Simulation summary

formula; symmetry; measured; functional; resistivity at 300 K [μΩ cm]
platinum digermanide; Pnnm; resistivity 28.2 μΩ cm; r²SCAN; 28
Nb3Te2; I4/mmm; -; r²SCAN; 36
CaIrGe3; I4mm; -; PBEsol + spin-orbit coupling; 33
LaPtAgAl2; P4/nmm; -; PBEsol + spin-orbit coupling; 40
ThRuSi3; I4mm; -; r²SCAN; 28
Ba3Nb4O12; Im-3m; -; r²SCAN; 19
AlB2; P6/mmm; -; r²SCAN; 4
Ni5Pd3; P4/mmm; -; GGA-PBEsol; 4
Ba4PtGa3; Pmm2; -; r²SCAN; 220
ZrSb; P213; -; r²SCAN; 23
ErBe13; Fm-3c; -; r²SCAN; 14
SrHg3; P63/mmc; -; r²SCAN; 40
Hf2Ni; I4/mcm; -; r²SCAN; 110
LuNiSi2; Cmcm; -; r²SCAN; 18
BaNiGe; Pnma; -; r²SCAN; 130
Mg2PtAg; Fm-3m; -; r²SCAN; 5
antiperovskite Ti3InC; Pm-3m; -; r²SCAN; 43
BiPtSe; P213; -; PBEsol + spin-orbit coupling; 51
Mg2AgAu4Zn; P4/mmm; -; r²SCAN; 7
4H-gold; -; Au (Fm-3m): resistivity 2.2 μΩ cm (bulk value); r²SCAN; 3
ScNi4Si; Cmmm; -; r²SCAN; 15
Mo6AlGe; Pm-3; -; r²SCAN; 19
PdAuBi2; P-3m1; -; PBEsol + spin-orbit coupling; 20
WNiP2; P63/mmc; -; PBEsol + spin-orbit coupling; 24
TaRh2Zn; I4/mmm; -; PBEsol + spin-orbit coupling; 12
YZnSn2; P4/nmm; -; PBEsol + spin-orbit coupling; 32
CaC2-type lutetium dicarbide; I4/mmm; -; r²SCAN; 14
LuPtIn; P-62m; -; r²SCAN; 35
L12 Ni3Sn; Pm-3m; Ni3Sn (P63/mmc): resistivity 6.5 μΩ cm (single crystal, 300 K, resistivity with current along c); r²SCAN; 36
strontium digermanide; P-3m1; -; r²SCAN; 56
TiTa3C4; Pm-3m; -; r²SCAN; 16
plutonium ditelluride; P4/nmm; -; GGA-PBEsol; 42